Calculated properties

Rb2NaHgF6 in I4/m, (100) facet, film thickness 6.1 Å by PBEsol -> E_surf 0.29 J m-2
CsKRb2Ca4As4 in I4mm by PBEsol -> total (electronic + ionic) dielectric constant 13.4
Hf3Ru2Ir in P4/mmm by r²SCAN -> density of states within about 0.4 eV of the Fermi energy 0.515 states/eV per atom
Ag2HgI4 in I-42m by HSE06 -> volume 39.9 Å3/atom [expt.: Ag2HgI4 (I-4): volume = 36.01 Å³/atom (diffraction)]
PdTa2Te6 in C2/m, neutral Ta vacancy, 27-atom cell, from the pure elements by optB88-vdW (remark: doubtful: it includes the strain energy of another functional's geometry) -> formation energy 2.52 eV
InGa2AsSb2 in Cm, (010) facet, film thickness 8.6 Å by r²SCAN -> E_surf 0.49 J m-2
Mn3Rh2Se8 in C2/m by TM (remark: not the ground state; doubtful: the average over energy may be far from the value at the Fermi level itself, and can even change the other way) -> density of states within about 0.4 eV of the Fermi energy 0.282 states/eV per atom, spin polarisation near the Fermi level 32.44 %
BaCa2MgSi2O8 in P-3, S_O (4-fold site), S doping level: 12.5% by HSE06 -> computed maximum gap around the Fermi energy 5.837 eV, computed HOMO-LUMO energy gap ΔE_HL 5.837 eV
CoPt2 in I4/mmm, (110) facet, film thickness 5.7 Å by PBEsol -> magnetic moment per atom 0.90 μB per atom
CrMn2Al in P4/mmm, neutral Mn vacancy, 32-atom cell by PBEsol (remark: doubtful) -> avg. 1NN radial relaxation around the defect (+ outward, − inward) -0.021 Å, max. displacement of host atoms 0.080 Å
Cu3In in I4/mmm by r²SCAN -> E_form 0.01 eV atom⁻¹
VNiGa2 in P4/mmm by PBEsol -> elastic constant C13 156.1 GPa, elastic constant C33 201.8 GPa, elastic constant C44 110.4 GPa, Poisson's ratio (Hill) 0.330, longitudinal wave velocity of the polycrystalline aggregate 5.693 km s⁻¹, transverse elastic wave velocity in the polycrystal 2.871 km s⁻¹